| Compound | Symmetry | System | experiment | Functional | Remark | Result |
|---|---|---|---|---|---|---|
| monoclinic CdF7Ni2 | No. 15 | - | - | r2SCAN+U | - | largest altermagnetic band splitting 0.21 eV; average altermagnetic spin splitting 0.037 eV; energy of the lowest non-altermagnetic order relative to the lowest altermagnetic order 5.4 meV per magnetic atom |
| orthorhombic CrCuO4 | No. 63 | - | - | r2SCAN+U | - | net magnetization 0.00 μB per atom |
| tetragonal NdSb2Sn2 | No. 129 | - | - | r2SCAN+rVV10 | 4f levels left out | calculated VBM–CBM gap 0.00 eV |
| orthorhombic BaCO3 | No. 62 | - | density 4.3 g/cm³ (288 K) | PBE0 | - | calculated smallest valence-to-conduction band separation at the same k-point 7.07 eV; ρ 4.25 g/cm^3; formation energy with respect to competing phases -400 meV/atom |
| M'-O4TaY | - | - | volume 12.22 Å³/atom (diffraction) | r2SCAN | - | volume per atom 12.3 A^3/atom |
| monoclinic InLiP2Se6 | No. 5 | - | - | vdW-DF-cx | - | calculated isolated monolayer bandgap 1.33 eV |
| orthorhombic BaNNi | No. 63 | - | BaNNi (Pnma): volume 19.89 Å³/atom (diffraction) | r2SCAN+rVV10 | - | volume per atom 20.4 A^3/atom |
| trigonal FLiMnO | No. 156 | - | - | r2SCAN+U | - | ΔHf -2.46 eV atom⁻¹ |
| triclinic Al2Rb2SSe3 | No. 1 | - | - | HSE06 | - | calculated smallest valence-to-conduction band separation at the same k-point 3.87 eV |
| cubic C4HfTa3 | No. 221 | - | - | r2SCAN | - | ΔHf -0.80 eV atom⁻¹ |
| tetragonal B2Mg3N4 | No. 134 | - | - | r2SCAN | - | ρ 1.88 g/cm^3; formation energy with respect to competing phases 131 meV/atom; cohesion energy 5.07 eV atom⁻¹ |
| stibivanite (O5Sb2V) | No. 15 | - | - | r2SCAN | - | net magnetization 0.00 μB per atom |
| Ba3AsTe | Fddd | - | - | r2SCAN | - | volume per atom 49.4 A^3/atom |
| tetragonal Hg5K2 | No. 127 | - | - | r2SCAN | - | calculated VBM–CBM gap 0.00 eV |
| cubic I7K8 | No. 225 | - | - | r2SCAN+rVV10 | - | volume per atom 45.7 A^3/atom |
| tetragonal Pu3Ru2Tl | No. 123 | - | - | PBE | - | volume per atom 22.0 A^3/atom |
| Pd4CuHg2Sn | P4/mmm | - | - | r2SCAN | - | net magnetization 0.00 μB per atom |
| hexagonal AgNiO2 | No. 194 | - | - | r2SCAN | - | ΔHf -0.81 eV atom⁻¹ |
| orthorhombic Cl4CrLi2 | No. 43 | - | - | r2SCAN+U | - | net magnetization 0.57 μB per atom |
| rhombohedral KS2Sc | No. 166 | - | volume 22.76 Å³/atom (292 K, diffraction) | r2SCAN+rVV10 | - | volume per atom 22.7 A^3/atom |
| Y2WMoN6 | Pc | - | - | r2SCAN | - | net magnetization 0.00 μB per atom |
| orthorhombic CoF3 | No. 72 | - | CoF3 (R-3c): formation enthalpy -790 kJ/mol (298 K) | HSE06 | - | ΔHf -2.25 eV atom⁻¹ |
| monoclinic Cl7LuZr | No. 11 | - | - | PBE | - | net magnetization 0.00 μB per atom |
| rhombohedral Ga3MoO6 | No. 148 | element: Mo | - | PBEsol+U+V (U and V by linear response) | - | largest magnetic moment on any atom calculated with PBEsol+U+V 1.66 Bohr magnetons |
| monoclinic B2MgO4 | No. 14 | - | - | a learned potential, which relaxed it where DFT didn't | - | MLIP-relaxed volume 8.96 A^3/atom; formation energy (MLIP relaxation, no DFT) -2.841 eV atom⁻¹; MLIP hull distance at the MLIP-optimized geometry 58 meV/atom |
| Ti5Se4 | I4/m | - | - | PBE | - | bulk modulus B0 84 GPa |
| hexagonal PPtSm | No. 187 | - | - | r2SCAN | 4f moments left out | net magnetization 0.00 μB per atom |
| Mg(ClO4)2 | R-3 | - | Mg(ClO4)2 (P21/c): density 2.6 g/cm³ (298 K) | r2SCAN+rVV10 | - | ρ 2.62 g/cm^3; formation energy with respect to competing phases 65 meV/atom; cohesion energy 3.07 eV atom⁻¹ |
| cubic AuRb | No. 221 | - | - | DD-r2SCANH with spin-orbit coupling | - | calculated VBM–CBM gap 0.85 eV |
| hexagonal PbRh3Tl2 | No. 191 | - | - | r2SCAN | - | volume per atom 20.8 A^3/atom |
| monoclinic CoH5Mg2 | No. 12 | - | CoH5Mg2 (P4/nmm): formation enthalpy -215 kJ/mol | r2SCAN | - | ΔHf -0.29 eV atom⁻¹ |
| orthorhombic Cl4MnNi | No. 18 | - | - | r2SCAN+U+rVV10 | - | calculated smallest valence-to-conduction band separation at the same k-point 2.50 eV |